cubic niobium carbide, with the lattice vectors of NbN by GGA-PBEsol → mean distance to the nearest neighbour 2.189 Å, mean distance from the C site to its 6 nearest neighbours 2.189 Å
TaNi3 [Pmmn] by GGA-PBEsol → density of states within about 0.2 eV of the Fermi level 0.640 states/eV per atom
monoclinic GaCuSeTe [Cc], +2% (100) biaxial strain, out-of-plane dimension fixed by GGA-PBE → energy relative to the unstrained cell 7.574 meV/atom, mean in-plane stress, positive in tension 2.339 GPa
OsTcO6 [P4/mmm], at 4 GPa by RPBE → density of states within about 0.2 eV of the Fermi level 0.305 states/eV per atom
As2S2Te [I41md] by MACE-MPA-0+D3(BJ) (machine-learned potential) → volume 26 Å³ per atom
4H diamond (C) [P63/mmc] by GW (G0W0 from PBE) → theoretical smallest direct gap 7.042 eV [experiment: C (diamond, Fd-3m): smallest direct gap = 7.2 eV (298 K)]
orthorhombic Ge3Si3N8 [Imm2], (001) plane strained biaxially by +3% by PET-OMat-S+D3(BJ) (machine-learned potential) → energy relative to the unstrained cell 24.02 meV/atom, mean in-plane stress, positive in tension 13.11 GPa
monoclinic In4NPAs2 [Pm], uniaxially strained by +2.4% along [010], zero transverse strain by GFN1-xTB (tight binding) → energy relative to the unstrained cell 3.780 meV/atom, uniaxial stress, positive in tension 2.040 GPa
orthorhombic SnSi11 [C222], under 12 GPa pressure by WC → density of states within about 0.4 eV of the Fermi level 0.348 states/eV per atom
zinc-blende CdTe [F-43m], +1.6% uniaxial strain along [001], other dimensions held by GGA-PBE (remark: without LO-TO splitting) → top optical phonon 128 cm⁻¹ [experiment: unstrained CdTe (F-43m): highest zone-centre phonon = 141 cm⁻¹ (Raman scattering)]
Pd2NiPtGe4 [Pm] by SevenNet-l3i5 (machine-learned potential) → volume 16 Å³ per atom
orthorhombic lithium gallium selenide [Pna2_1] by SevenNet-l3i5+D3(BJ) (machine-learned potential) → energy of formation -0.9 eV per atom
trigonal ZnMgO2 [P3m1], [0001] axis strained uniaxially by +1.2% by rigid-ion Morse (force field) → volume 12 Å³ per atom
1T-platinum diselenide, [1-100] axis strained uniaxially by -3% by PBE+D3(BJ) → density of states within about 0.2 eV of the Fermi level 0.242 states/eV per atom, energy relative to the unstrained cell 7.514 meV/atom, uniaxial stress, positive in tension -3.912 GPa
trigonal TiHfS4 [P-3m1], (0001) plane strained biaxially by +1% by HSE06 → theoretical smallest direct gap 1.205 eV
ScAlO3 [R-3], at 4.5 GPa by GGA-PBEsol → lattice constant a 5.006 Å, lattice constant c 13.58 Å, density 4.055 g/cm³, mean distance to the nearest neighbour 1.908 Å, mean distance from the Sc site to its 3 nearest neighbours 2.016 Å [experiment: ScAlO3 (perovskite, Pnma) at ambient pressure: density = 4.28 g/cm³]
Nb3Sb [Pm-3n], +1% biaxial strain in the (111) plane by GGA-PBEsol → volume 18 Å³ per atom [experiment: unstrained Nb3Sb (Pm-3n): volume = 18.19 Å³/atom (diffraction)]
Ge3SiO8 [C2/m] by PW91 → theoretical band gap 1.9 eV
SnSiGeAs4 [P2], -0.5% biaxial strain in the (001) plane by GGA-PBE → lattice constant a 5.413 Å, lattice constant b 11.28 Å, lattice constant c 5.697 Å, density 4.955 g/cm³, mean distance to the nearest neighbour 2.475 Å, shortest distance from Ge to its first shell of neighbours 2.497 Å
zircon-type thorium germanate by SevenNet-0 (machine-learned potential) → volume 15 Å³ per atom [experiment: volume = 14.24 Å³/atom (diffraction)]
tetragonal SnZrBa2S6 [P4/mmm] by MACE-MPA-0 (machine-learned potential) → lowest optical phonon at the zone centre (negative if imaginary) -61.60 cm⁻¹
ZrPtGe [F-43m] by PET-MAD-S 1.6 (machine-learned potential) → volume 20 Å³ per atom [experiment: ZrPtGe (Pnma): volume = 16.91 Å³/atom (295 K, diffraction)]
InAlN2 [P3m1], +1.5% biaxial strain in the (0001) plane, other dimensions held by LDA → lowest optical phonon at the zone centre (negative if imaginary) 149.0 cm⁻¹
tetragonal Nb3Sr2BaO9 [P4/mmm], (110) plane strained biaxially by +1.6% by PET-OMat-S (machine-learned potential) → volume 14 Å³ per atom